[r²SCAN+rVV10] monoclinic MoO2Rb2S2 (#15): O p character of the valence band edge = 2 %
[r²SCAN+U] monoclinic Ca2CrNbO6 (#14): net magnetization = 0.00 Bohr magnetons per atom
[HSEsol] trigonal Cs2I3Rb (#164): average volume per atom = 53.6 A^3/atom
[G₀W₀@r²SCAN] Zn2VN3 (Cmc21): minimum direct G0W0 band gap (r2SCAN starting point) = 2.56 eV, direct QP gap minus fundamental QP gap (G_0W_0 from r2SCAN) = 0.20 eV; vs experimental value: Zn2VN3 (alloy, P63mc): band gap = 2.15 eV (film, optical transmittance edge)
[r²SCAN] tetragonal BCl4Tl (#141): calculated minimum direct band gap = 5.04 eV
[r²SCAN] orthorhombic BCMo3 (#63): shear modulus = 162.5 GPa, modulus of elasticity in tension = 416 GPa
[r²SCAN+rVV10] trigonal As2CaMg2 (#164): net magnetization = 0.00 Bohr magnetons per atom
[r²SCAN] monoclinic LaMg4NaP4 (#13): net magnetization = 0.00 Bohr magnetons per atom
[r²SCAN] rhombohedral ordered K0.5Na0.5TaO3 (#148): incompressibility = 86 GPa
[r²SCAN+rVV10] Ac3SnSe3 (C2): net magnetization = 0.00 Bohr magnetons per atom
[r²SCAN+rVV10] Tl2CdSnSe4 (C2/c): calculated Eg = 0.72 eV; vs experimental value: Tl2CdSnSe4 (I-42m): band gap = 1.39 eV (optical)
[HSE06] monoclinic Hf4N2O5 (#8): average volume per atom = 14.0 A^3/atom
[PBEsol] hexagonal AgSb3Ti5 (#193): net magnetization = 0.00 Bohr magnetons per atom
[r²SCAN] Li2HgPd2O4 (C2/m): average volume per atom = 12.7 A^3/atom
[r²SCAN] cubic rubidium ferrite (#227): crystallographic density Dx = 3.85 g cm⁻³, decomposition energy ΔEd (compound minus competing phases) = 75 meV per atom, cohesive energy (E_coh) = 4.48 eV/atom
[r²SCAN] Sc7As3 (P63mc) (remark: the magnetic order is undecided): net magnetization = 0.11 Bohr magnetons per atom
[HSE06] monoclinic Br5Fr3Sn (#15): calculated Eg = 3.57 eV
[r²SCAN+D4] trigonal Cu3O7Si2 (#164): average volume per atom = 13.8 A^3/atom
[r²SCAN] cubic B4Hf3O12 (#211): crystallographic density Dx = 6.13 g cm⁻³, decomposition energy ΔEd (compound minus competing phases) = 503 meV per atom, cohesive energy (E_coh) = 6.76 eV/atom
[r²SCAN] rhombohedral ordered Cs0.5Na0.5Cu3S2 (#160): E_form = -0.53 eV/atom
[r²SCAN] MgMn2Zn (F-43m): average volume per atom = 15.4 A^3/atom
[r²SCAN+rVV10] trigonal C3CuTe (#164): E_form = 0.03 eV/atom
[r²SCAN] orthorhombic F7FeGeNa (#74), element: Na: energy above the convex hull with all sodium removed = -3 meV per atom
[r²SCAN] WN (Pm-3m): shear modulus = 245 GPa, modulus of elasticity in tension = 603 GPa; vs experimental value: WN (phase not stated): Young's modulus = 390 GPa (single crystal)